Simulation summary

According to PBE, rock-salt CaS [Fm-3m] has an energy of formation of -2.17 eV/atom. In experiments on it, the formation enthalpy is -480 kJ/mol (298 K). At the HSE06, corrected for spin-orbit coupling level, NaCl-type CTh shows an energy of formation of -0.40 eV/atom. As measured, CTh (Fm-3m) has a formation enthalpy of -29.6 kcal/mol (298.15 K, combustion calorimetry). At the MACE-MPA-0 (a learned potential that was trained on PBE), at its own relaxed structure and not DFT's level, D022 Al3V shows an energy of formation of -0.27 eV/atom. In experiments on Al3V (I4/mmm), the formation enthalpy is -111 kJ/mol (at 298 K, by calorimetry). At the r2SCAN+D3 level, DyFeO3 [Pnma] shows an energy of formation of -2.88 eV/atom. As measured, it has a formation enthalpy of -1379 kJ/mol (compiled experimental thermochemistry). According to OFR2, orthorhombic perovskite F3MnNa has an energy of formation of -2.52 eV/atom. According to optB88-vdW, AgRb2S4V [Fddd, #70] has an energy of formation of -1.07 eV/atom. At the r2SCAN level, alpha-PdTi shows an energy of formation of -0.56 eV/atom. At the vdW-DF3-opt2 level, hexagonal LaBr3 [P63/m] shows an energy of formation of -2.07 eV/atom. Measurements on LaBr3 (P63/m) find a formation enthalpy of -907.09 kJ/mol (298 K).